When Sc2HfGa (P-3m1, trigonal) is calculated with r²SCAN, the atomic volume is 20.8 Å³ per atom.

When DyRuGeSi (P2_1/m, monoclinic) is calculated with r²SCAN, the atomic volume is 18.2 Å³ per atom.

When Ta3NbNi2 (Fd-3m, cubic) is calculated with r²SCAN, the atomic volume is 15.6 Å³ per atom.

We ran r²SCAN on CuMnSe2 (R3m) and found that its atomic volume is 19.9 Å³ per atom.

We ran r2SCAN+rVV10 on Rb11Na6MoBi5Cl (P31m, trigonal) and found that its atomic volume is 43.4 Å³ per atom.

We ran GGA-PBEsol on ZnSc11N12 (Cmmm, orthorhombic) and found that its atomic volume is 11.1 Å³ per atom.

We ran r2SCANh on La9Ta2PoO21 (C2/m, monoclinic) and found that its atomic volume is 15.3 Å³ per atom.

We ran HSE on manganese titanate-I and found that its atomic volume is 10.8 Å³ per atom. In experiments on MnTiO3 (R-3), the volume is 10.89 Å³/atom (diffraction).